compound & space group & system & measured & theory & remark & result \\
\hline
MgZn$_3$S$_2$Se$_2$ & R3m, no. 160 & -1% [0001] uniaxial strain & - & M06-HF & - & calculated band gap 7.80 eV \\
KSbF$_6$ & Fm$\bar{3}$m, no. 225 & - & - & HSE06 & doubtful: two programs disagree under PBEsol & mean distance from the K site to its 6 nearest neighbours 2.655 Å \\
Ca$_2$AuO$_2$Br & R$\bar{3}$m, no. 166 & (0001)-plane biaxial strain: -4.5%, cell clamped out of plane & - & r2SCAN+D3(BJ) & - & mean electronic relative permittivity 4.317; long-wavelength refractive index (mean over directions) 2.078; birefringence (extraordinary less ordinary index) -0.091 \\
Fe$_3$Si$_4$ & I4/mmm, no. 139 & - & - & PBEsol+DMFT & - & largest lasting moment of a d shell in the paramagnet 0.522 μB; largest instantaneous moment of a d shell 1.645 μB; mass enhancement of the quasiparticles 2.034 \\
Ni3In & Pm-3m & - & - & TPSS & - & volume 12.7 Å³/atom \\
Pt$_3$O$_8$ & R$\bar{3}$, no. 148 & - & - & PBEsol+SOC & - & density of states within about 0.4 eV of the Fermi level 0.622 states/eV per atom \\
OsGe & P2$_1$3, no. 198 & - & - & HISS & without LO-TO splitting & top optical phonon 327 cm-1 \\
MgGa$_2$SiP$_4$ & I$\bar{4}$2m, no. 121 & - & - & r2SCAN & - & volume 20.6 Å³/atom \\
Zr2PdCu3In2 & P-4m2 & - & - & LAK & doubtful: it includes the strain energy of another functional's geometry & energy of formation -0.33 eV/atom \\
rock-salt SrO & - & +2.4% (110) biaxial strain & unstrained SrO (Fm-3m): volume = 17.18 Å³/atom (diffraction) & PET-OMAD-S (machine-learned potential) & - & volume 17.4 Å³/atom \\
Cd$_4$HgTe$_5$ & R3m, no. 160 & shear strain of +3% between the [11$\bar{2}$0] and [0001] directions & - & r2SCAN & without LO-TO splitting & top optical phonon 157 cm-1 \\
AgY$_4$Ga$_3$ & P4/mmm, no. 123 & - & - & PBEsol & without LO-TO splitting & top optical phonon 203 cm-1 \\